Calculated properties

Formula  Symmetry  Case  measured  Method  Remark  Result
trigonal Te  P3121  -  C44 31.8 GPa (single crystal), Poisson's ratio 0.33 (hexagonal), longitudinal speed of sound 2610 m/s, transverse speed of sound 1.41 km/s (polycrystal, 98% dense, ultrasonic pulse-echo), Debye temperature 153 K (low-temperature value)  r2SCAN+D3(BJ)  -  elastic tensor component C44 31.58 GPa; ν_VRH 0.218; aggregate compressional wave velocity VP 2.638 km s⁻¹; transverse wave speed cT in a polycrystalline solid 1.585 km s⁻¹; θD^el 160.5 K
Al4NP3  #160  -  -  PET-MAD-S 1.6 (machine-learned potential)  -  elastic tensor component C44 50.53 GPa
Ga5N4As  R3m  -  -  PET-OMat-S (machine-learned potential)  -  elastic tensor component C44 56.19 GPa; ν_VRH 0.282; empirical-model Hv 9.544 GPa; aggregate compressional wave velocity VP 5.972 km s⁻¹; transverse wave speed cT in a polycrystalline solid 3.291 km s⁻¹; θD^el 456.9 K
C2Co6TiZn  #123  -  -  MACE-MPA-0 (machine-learned potential)  -  elastic tensor component C44 66.91 GPa
Ga3Al3P5As  P3m1  -  -  GFN1-xTB (tight binding)  -  elastic tensor component C44 29.76 GPa
CsCl-type ruthenium aluminide  -  -  Poisson's ratio 0.28 (polycrystal, experimental column of Table 8)  optB88-vdW  -  elastic tensor component C44 114.8 GPa; ν_VRH 0.282; aggregate compressional wave velocity VP 6.553 km s⁻¹; transverse wave speed cT in a polycrystalline solid 3.613 km s⁻¹; θD^el 501.6 K
Hg5Se2Te3  I-4m2  -  -  Stillinger-Weber (force field)  -  elastic tensor component C44 19.25 GPa; ν_VRH 0.345; aggregate compressional wave velocity VP 2.857 km s⁻¹; transverse wave speed cT in a polycrystalline solid 1.389 km s⁻¹; θD^el 147.3 K
LiInS2  P3m1  -  -  PET-MAD-S 1.6 (machine-learned potential)  -  elastic tensor component C44 11.38 GPa; ν_VRH 0.317; aggregate compressional wave velocity VP 4.143 km s⁻¹; transverse wave speed cT in a polycrystalline solid 2.144 km s⁻¹; θD^el 251.8 K
Cs2FCl  P4/mbm  -  -  SevenNet-0 (machine-learned potential)  -  elastic tensor component C44 1.15 GPa; ν_VRH 0.353; aggregate compressional wave velocity VP 2.087 km s⁻¹; transverse wave speed cT in a polycrystalline solid 0.995 km s⁻¹; θD^el 102.4 K
NiPt2Rh  #156  -  -  PET-OMat-S (machine-learned potential)  -  elastic tensor component C44 23.59 GPa; ν_VRH 0.389; aggregate compressional wave velocity VP 4.272 km s⁻¹; transverse wave speed cT in a polycrystalline solid 1.819 km s⁻¹; θD^el 252.1 K
niobium arsenide  #109  on the lattice of NbP  unstrained NbAs (Weyl semimetal phase, I41md): Debye temperature 450 K (single crystal, calorimetric, thermal relaxation calorimetry)  PBE  -  elastic tensor component C44 95.28 GPa; ν_VRH 0.314; aggregate compressional wave velocity VP 6.708 km s⁻¹; transverse wave speed cT in a polycrystalline solid 3.494 km s⁻¹; θD^el 462.1 K
palladium  -  -  C44 71.73 GPa (single crystal, 300 K)  LDA  -  elastic tensor component C44 79.44 GPa
barium bromide  #189  on the lattice of BaCl2  -  PET-OMAD-S (machine-learned potential)  -  elastic tensor component C44 25.38 GPa
wurtzite mercury telluride  #186  on the lattice of CdTe  unstrained HgTe (F-43m): Poisson's ratio 0.344 (isotropic average of measured elastic constants), longitudinal speed of sound 2.76 km/s (298 K); unstrained HgTe (sphalerite, F-43m): Debye temperature 142 K (0 K)  PBEsol  doubtful  elastic tensor component C44 10.87 GPa; ν_VRH 0.374; aggregate compressional wave velocity VP 2.803 km s⁻¹; transverse wave speed cT in a polycrystalline solid 1.258 km s⁻¹; θD^el 130.6 K
Cd3MgS6Zn2  #156  -  -  PET-OMat-S (machine-learned potential)  -  elastic tensor component C44 18.51 GPa; ν_VRH 0.335; aggregate compressional wave velocity VP 4.609 km s⁻¹; transverse wave speed cT in a polycrystalline solid 2.296 km s⁻¹; θD^el 267.4 K
C2Ge3Si3Sn2  #160  -  -  SevenNet-l3i5 (machine-learned potential)  doubtful: it relaxed to a cell whose proportions differ from the given one's by over 8%  elastic tensor component C44 15.65 GPa
AsGaInP  #160  -  -  PBEsol  -  elastic tensor component C44 31.55 GPa; ν_VRH 0.274; empirical-model Hv 5.262 GPa; aggregate compressional wave velocity VP 4.724 km s⁻¹; transverse wave speed cT in a polycrystalline solid 2.636 km s⁻¹; θD^el 302.7 K
Ti2Ta2NbRu5  P4/mmm  -  -  SevenNet-0 (machine-learned potential)  -  elastic tensor component C44 36.29 GPa; ν_VRH 0.432; aggregate compressional wave velocity VP 4.917 km s⁻¹; transverse wave speed cT in a polycrystalline solid 1.702 km s⁻¹; θD^el 230.8 K
Al4CoNiRh2  #123  -  -  PET-OMat-S (machine-learned potential)  -  elastic tensor component C44 115.0 GPa; ν_VRH 0.350
BaCuMnO5Y  #99  -  -  CHGNet 0.3.0 (machine-learned potential)  -  elastic tensor component C44 28.62 GPa; ν_VRH 0.333; aggregate compressional wave velocity VP 5.131 km s⁻¹; transverse wave speed cT in a polycrystalline solid 2.569 km s⁻¹; θD^el 362.0 K
rocksalt hafnium nitride  -  -  C44 150 GPa (rock salt), Poisson's ratio 0.28 (sound velocity), Debye temperature 291 K (NaCl type, 298 K, diffraction, X-ray Debye-Waller factors)  r2SCAN  -  elastic tensor component C44 127.1 GPa; ν_VRH 0.254; aggregate compressional wave velocity VP 6.055 km s⁻¹; transverse wave speed cT in a polycrystalline solid 3.476 km s⁻¹; θD^el 508.1 K
silver  -  -  C44 46 GPa (single crystal, 300 K)  PBEsol  -  elastic tensor component C44 53.57 GPa
InGaAlN3  P63mc  -  -  PET-OMat-S (machine-learned potential)  -  elastic tensor component C44 73.77 GPa; ν_VRH 0.263; empirical-model Hv 13.02 GPa; aggregate compressional wave velocity VP 6.976 km s⁻¹; transverse wave speed cT in a polycrystalline solid 3.958 km s⁻¹; θD^el 560.8 K
AlAs3In2  #156  -  -  PET-OMat-S (machine-learned potential)  -  elastic tensor component C44 25.87 GPa; ν_VRH 0.271; empirical-model Hv 4.361 GPa; aggregate compressional wave velocity VP 4.354 km s⁻¹; transverse wave speed cT in a polycrystalline solid 2.442 km s⁻¹; θD^el 268.0 K